lithium zinc thiophosphate (LiZnPS₄) [I-4] by GW (G₀W₀@r²SCAN) -> computed least direct gap 5.04 eV, quasiparticle weight at valence top 0.77, quasiparticle weight at conduction bottom 0.80, computed band gap with spin-orbit coupling 4.63 eV, computed least direct gap with spin-orbit coupling 5.04 eV [experimental value: optical gap 3.38 eV (at an unstated temperature)]
Ca₂Pd₂Sn [Fdd2] by r²SCAN -> states at the Fermi level 0.20 per eV per atom
Cs₂Se₂S [Cmc2₁] by r²SCAN+rVV10 -> energy above hull 32 meV/atom, cohesive energy 2.99 eV/atom, density 4.14 g/cm³
Na2CeP2 [P-3m1] by r²SCAN -> mean electron effective mass 40.00 electron masses
CrSnSe2 [R-3m] by r²SCAN -> net magnetic moment 0.00 μB per atom
MgGa3 [Pm-3m] by r²SCAN -> elastic constant (C11) 85.4 GPa, elastic constant (C12) 44.9 GPa, elastic constant (C44) 14.7 GPa
NiTeF6 [R-3] by r²SCAN+U shifted to the HSE06 gap -> refractive index at 589 nm (across c) 1.75, refractive index at 589 nm (along c) 1.76
GdBiO3 [R-3] by r²SCAN -> elastic constant (C11) 167 GPa, elastic constant (C12) 96.0 GPa, elastic constant (C13) 36.9 GPa, elastic constant (C33) 78.7 GPa, elastic constant (C44) 40.5 GPa, elastic constant (C14) -13.0 GPa